compound, symmetry, measured, functional, remark, formation energy per atom [eV/atom]
PbTa2O6, P-31m, -, rMS-RPBEl, doubtful: it includes the strain energy of another functional's geometry, -2.32
cubic PbTiO3, Pm-3m, "PbTiO3 (tetragonal, P4mm): formation enthalpy -1145.2 kJ/mol (298 K)", HSE06 hybrid DFT, doubtful: it includes the strain energy of another functional's geometry, -2.39
trigonal Sn3S2Te4, "P3m1, No. 156", -, TM, doubtful: it includes the strain energy of another functional's geometry, -0.24
FeAg2Al3Ga3, P-62m, -, r2SCAN meta-GGA, -, 0.06
monoclinic Pt5CoCu4Bi2, "Cm, No. 8", -, r2SCAN meta-GGA, -, -0.01
trigonal RuCoCu2Al6, "P3m1, No. 156", -, mBEEF, doubtful: it includes the strain energy of another functional's geometry, -0.47
monoclinic MoVPt2S8, "P2, No. 3", -, SevenNet-l3i5 (machine-learned potential), doubtful: it includes the strain energy of another functional's geometry, -0.50
tetragonal La2CoIr3B4C2, "P42/mcm, No. 132", -, r2SCAN meta-GGA, -, -0.59
W2SSe3, P3m1, -, RPA@r²SCAN, -, -0.72
Ru2CoAl3, P4/mmm, -, HSE06 hybrid DFT, doubtful: it includes the strain energy of another functional's geometry, -0.72
tetragonal LuCoGe3, "I4mm, No. 107", -, MS-B86bl, -, -0.47
cubic UAl2, "Fd-3m, No. 227", "formation enthalpy -92.45 kJ/mol (298 K, adiabatic calorimetry)", PET-OMat-S (machine-learned potential), -, -0.19